Compound, Space group, System, Functional, Remark, Result, lab value
LiMnAs, P4/nmm, "neutral Li-on-Mn antisite, 24-atom cell", DFT (PBEsol), -, DOS near E_F (about ±0.4 eV) 0.237 states/eV per atom; spin polarization near the Fermi level 28.12 %; net spin magnetization integrated over the cell 4.213 μ_B; maximum local spin moment 3.496 μ_B, -
Co-Pd compound CoPd, R-3m, "neutral Pd on the Co site, 32 atoms per supercell", DFT (PBEsol), -, DOS near E_F (about ±0.4 eV) 1.176 states/eV per atom; spin polarization near the Fermi level -68.14 %; net spin magnetization integrated over the cell 32.68 μ_B; maximum local spin moment 1.892 μ_B, -
Li-Rh-Ga compound Li2RhGa, F-43m, "neutral Ga-site vacancy, 32 atoms per supercell", DFT (PBE), -, DOS near E_F (about ±0.4 eV) 0.316 states/eV per atom, -
face-centered cubic Ir, -, -, DFT (PBE), -, DOS near E_F (about ±0.4 eV) 0.900 states/eV per atom, -
Hf5CN4, I4/m, -, DFT-LDA, -, DOS near E_F (about ±0.4 eV) 0.278 states/eV per atom, -
Heusler SnMnNi2, -, -, r2SCAN meta-GGA, -, DOS near E_F (about ±0.4 eV) 0.560 states/eV per atom; spin polarization near the Fermi level -33.03 %; maximum local spin moment 3.912 μ_B, -
hafnium molybdenum nitride (HfMoN2), P-6m2, "Zr on the Hf site, Zr doping level: 25%", DFT-LDA, -, DOS near E_F (about ±0.4 eV) 0.299 states/eV per atom, -
Zr-Cu-Bi compound Zr6CuBi2, P-62m, "Hf on the Zr site (11-fold site), Hf doping level: 5.56%", DFT (PBE), -, DOS near E_F (about ±0.4 eV) 0.809 states/eV per atom, -
Au-Sn-In compound AuSn2In2, C222, -, r2SCAN+rVV10, -, DOS near E_F (about ±0.4 eV) 0.373 states/eV per atom, -
Pd-Zn compound PdZn, R-3m, -, DFT (PBE), -, DOS near E_F (about ±0.4 eV) 0.387 states/eV per atom, -
Si2CGe, P-4m2, "neutral Ge vacancy, 32-atom cell", DFT (PBEsol), -, DOS near E_F (about ±0.4 eV) 0.165 states/eV per atom, -
cobalt zirconium silicide (Co2ZrSi2), I4/mmm, "Ni on the Co site, 1 out of 10", DFT (PBE), -, DOS near E_F (about ±0.4 eV) 0.592 states/eV per atom, -
PdPt3Ge4, Pm, -, r2SCAN+rVV10, -, DOS near E_F (about ±0.4 eV) 0.250 states/eV per atom, -
Mo3ReS8, Pmm2, -, r2SCAN+D3(BJ), "doubtful: the average over energy may be far from the value at the Fermi level itself, and can even change the other way", DOS near E_F (about ±0.4 eV) 0.255 states/eV per atom, -
W2Ta2CN, P2/m, "neutral Ta self-interstitial, 24 atoms per supercell", r2SCAN meta-GGA, -, DOS near E_F (about ±0.4 eV) 0.446 states/eV per atom, -
3C-Ag, -, -, DFT (PBE), -, "DOS near E_F (about ±0.4 eV) 0.301 states/eV per atom; Drude ħω_p (rms average over x, y and z) 8.981 eV; ρ_0λ averaged over transport directions 8.695 10⁻¹⁶ Ω m²", plasma energy = 9.01 eV (Drude fit by eye to infrared optical constants)